Compound	Space group	System	Functional	Remark	Result	experimental value
manganese iridium oxide MnIrO₄	C2/m, #12	-	HSE06+D3(BJ)	doubtful	largest atomic spin magnetic moment 3.296 μB	-
Al3BAs3Sb	Amm2	-	LAK	-	enthalpy of formation -0.26 eV per atom	-
Mg₂SSe	I4₁/amd, #141	-	PBEsol	-	enthalpy of formation -1.37 eV per atom	-
beryllium cadmium telluride BeCd₄Te₅	I-4, #82	-	PET-MAD-S 1.6 (machine-learned potential)	without LO-TO splitting	highest-frequency Γ mode without LO–TO splitting 397 1/cm	-
intermetallic Ti₂FePd₉	P4/mmm, #123	+3% shear strain between [001] and [100]	HSE12s	-	density of states N(E) averaged over approximately EF ± 0.4 eV 0.194 states/eV per atom; spin polarisation in the vicinity of the Fermi level 8.87 %; largest atomic spin magnetic moment 4.112 μB	-
antifluorite SnMg₂	Fm-3m, #225	-	PET-OMat-S (machine-learned potential)	-	atomic volume 26.3 Å³/atom	volume 25.80 Å³/atom (diffraction)
strontium silver oxide SrAgO₂	P4/mmm, #123	-	LAK	-	density of states N(E) averaged over approximately EF ± 0.2 eV 0.161 states/eV per atom; Fermi velocity averaged over the Fermi surface 8.102 10⁵ m/s	-
Cd₂Cu₄SiGeS₈	Amm2, #38	on the lattice of Cu4Zn2SiGeS8	LDA	-	hole conductivity effective mass (directional harmonic mean) 0.433 mₑ	-
PbHgMg₄Se₄Te₂	Cm, #8	-1.5% biaxial strain in the (010) plane	CHGNet 0.3.0 (machine-learned potential)	-	atomic volume 31.0 Å³/atom	-
intermetallic MnNiGa₄	P4/mmm, #123	on the lattice of MnNiSi4	BEEF-vdW	-	density of states N(E) averaged over approximately EF ± 0.2 eV 0.404 states/eV per atom; spin polarisation in the vicinity of the Fermi level -12.64 %; largest atomic spin magnetic moment 1.922 μB	-
intermetallic Sc₅NiAg₄	P4/mmm, #123	-	PET-OMat-S (machine-learned potential)	-	atomic volume 19.4 Å³/atom	-
niobium tin oxide Nb₂SnO₆	C2/c, #15	-	PBEsol	-	hole conductivity effective mass (directional harmonic mean) 0.884 mₑ	-